Calculated properties

Cd4S2TeSe [Pmm2] (Pm order with 62% unlike pairs) was studied in SevenNet-0 (machine-learned potential), where its volume per atom equals 29.4 Å^3/atom.
tetragonal Sr2HfSnO6 (strontium hafnium tin oxide) [P4/mmm] was studied in GGA-PBE, where its volume per atom equals 14.1 Å^3/atom.
Within GGA-PBEsol, trigonal CaMg2Sb2 (calcium magnesium antimonide) [P-3m1] (remark: without LO-TO splitting) is found to have a highest Γ-point phonon frequency of 244 cm-1.
La2Ni5Cu5 [Pmmm] was studied in GGA-PBE, where its maximum spin magnetic moment on a single atom equals 0.000 μB.
Within PBE+D3(BJ), monoclinic Bi4SeTe5 [Cm] is found to have a formation energy per atom of -0.19 eV atom⁻¹.
monoclinic BeCd4Zn3O8 (beryllium cadmium zinc oxide) [Pm] was studied in HSE06@PBE, where its computed E_g (direct) equals 1.694 eV.
Pb4SnSe5 [I4/mmm] (-1.2% biaxial strain in the (001) plane) was studied in GGA-PBE, where its volume per atom equals 29.3 Å^3/atom.
Within PBE+D3(BJ), cubic AuSb2 (gold diantimonide) [Fm-3m] (remark: doubtful: the k-mesh, or the interpolation on it, may be too coarse) is found to have an electronic density of states near the Fermi level (within about 0.2 eV) of 0.327 states/eV per atom and an average v_F of 11.06 10⁵ m/s.
GePb2 [I-4m2] was studied in PET-OMat-S (machine-learned potential), where its minimum optical phonon frequency ω_min at the Γ point (imaginary modes negative) equals -25.03 cm-1.
Within GGA-PBEsol, Nb2C [Pnma] (+1.6% uniaxial strain along [010]) is found to have a lattice parameter a of 10.81 angstrom, a b lattice parameter of 3.117 angstrom, a unit-cell parameter c of 4.922 angstrom, a mass density of 7.925 g/cc, an average distance from each atom to its closest neighbor of 2.175 angstrom and a minimum first-shell distance around Nb of 2.175 angstrom. In experiments on unstrained Nb2C (phase not stated), the density is 7.8 g/cm³.
Within RPBE, orthorhombic SiGe3O8 [Pmmm] is found to have a volume per atom of 9.6 Å^3/atom.
Within r²SCAN+rVV10, orthorhombic Pb2Zr2N3F3 [Pmmm] (under 5 GPa) is found to have a volume per atom of 14.4 Å^3/atom.
monoclinic NbMo3N4 (niobium molybdenum nitride) [C2/m] (ε_biax = +0.5% in the (010) plane) was studied in GGA-PBE, where its longest Mo bond length in the first coordination shell equals 2.238 angstrom and its strain perpendicular to the (010) plane equals -0.370 %.
Within rev-vdW-DF2, rhombohedral Pb6PAs3 [R-3m] (remark: doubtful: the k-mesh, or the interpolation on it, may be too coarse) is found to have a DOS at E_F of 0.179 states/eV per atom.
NiAs-type CrTe [P63/mmc] (+5.4% shear strain between [1-100] and [0001]) was studied in GGA-PBE, where its electronic density of states near the Fermi level (within about 0.2 eV) equals 0.565 states/eV per atom, its DOS spin polarization near E_F equals 43.21 %, its maximum spin magnetic moment on a single atom equals 3.366 μB, its strain energy equals 6.022 meV/atom and its τ equals 1.521 GPa. In the lab, unstrained CrTe (NiAs type, P63/mmc) shows an ordered moment of 2.45 μB (for Cr).
tetragonal MgV2O4 (magnesium vanadium oxide) [I41/amd] (ε_biax = -0.5% in the (001) plane) was studied in GGA-PBEsol (remark: doubtful: differences from other cells or methods may come from unequal k-meshes, smearings or other settings), where its maximum spin magnetic moment on a single atom equals 1.265 μB. When unstrained MgV2O4 (I41/amd) is measured, the ordered moment is 0.7 μB (for V, neutron diffraction).
Within r²SCAN, trigonal Ga4Te3Se [P3m1] (uniaxial strain ∥ [0001]: +2%) (remark: doubtful) is found to have an average electron effective mass of 0.17 m_0.
Within PBEsol+D3, cubic GaAs (gallium arsenide) [Fm-3m] (keeping the InAs lattice) (remark: without LO-TO splitting) is found to have a highest Γ-point phonon frequency of 44 cm-1. Experiment gives unstrained GaAs (F-43m) a highest zone-centre phonon of 268.2 cm⁻¹ (far-infrared ellipsometry).
Within GGA-PBEsol, trigonal HgMg2STe2 [P3m1] is found to have a formation energy per atom of -0.73 eV atom⁻¹.
monoclinic Sn3GeSi2N8 [Pm] (ε_biax = +2% in the (100) plane) was studied in GGA-PBE, where its average electron effective mass equals 0.21 m_0.
trigonal InGa3P3As [P3m1] was studied in GGA-PBE, where its lattice parameter a equals 4.004 angstrom, its unit-cell parameter c equals 13.22 angstrom, its mass density equals 4.450 g/cc and its average distance from each atom to its closest neighbor equals 2.426 angstrom.
Within HSE03, rhombohedral ZnGeTi2O6 [R3] (ε_biax = -1% in the (0001) plane) is found to have a computed bandgap of 2.04 eV.
Within WC, cubic PbVO3 (ferromagnetic configuration) is found to have an electronic density of states near the Fermi level (within about 0.4 eV) of 0.381 states/eV per atom, a DOS spin polarization near E_F of 28.46 % and a maximum spin magnetic moment on a single atom of 0.502 μB.
tetragonal Ge5STe4 [I4/mmm] was studied in PET-MAD-S 1.6 (machine-learned potential), where its formation energy per atom equals -0.01 eV atom⁻¹.
Within GGA-PBE, Sr2ZrPbO6 [Pmm2] (remark: doubtful) is found to have a directional harmonic mean hole mass ⟨1/m_h*⟩⁻¹ of 2.362 m_0.
Within r²SCAN, cubic InF3 (indium fluoride) [Pm-3m] is found to have a computed E_g (direct) of 5.440 eV. In experiments on InF3 (R-3c), the band gap is 8.2 eV.
tetragonal Sr2HfTiO6 (strontium hafnium titanium oxide) [I4/m] (ε_biax = +2% in the (110) plane) was studied in GGA-PBEsol, where its unit-cell parameter c equals 8.211 angstrom, its mass density equals 6.359 g/cc, its average distance from each atom to its closest neighbor equals 2.112 angstrom, its minimum first-shell distance around Sr equals 2.624 angstrom, its longest Sr bond length in the first coordination shell equals 3.156 angstrom and its strain perpendicular to the (110) plane equals -1.079 %.
hexagonal cadmium sulfide ((0001) in-plane biaxial strain of +3%, no out-of-plane cell relaxation) was studied in HSE06@PBE, where its computed E_g (direct) equals 1.815 eV. In the lab, unstrained CdS (P63mc) shows a band gap of 2.41 eV.
trigonal Cd2ZnI6 (cadmium zinc iodide) [P-3m1] was studied in LDA, where its computed E_g (direct) equals 1.772 eV.
monoclinic Co-Ni compound Co2Ni [Cm] was studied in r²SCAN, where its minimum first-shell distance around Co equals 2.450 angstrom and its longest Co bond length in the first coordination shell equals 2.480 angstrom.
Within r²SCAN, Fe2SiP [Pmc21] (spins alternating (100) planes) is found to have a net magnetization of 0.05 Bohr magnetons per atom.
hexagonal Eu-Pt-Bi compound EuPtBi [P-6m2] (under 2 GPa) was studied in r²SCAN (remark: doubtful: the cell isn't fully relaxed), where its electronic density of states near the Fermi level (within about 0.2 eV) equals 1.589 states/eV per atom, its average v_F equals 1.461 10⁵ m/s, its DOS spin polarization near E_F equals 81.02 % and its maximum spin magnetic moment on a single atom equals 6.453 μB.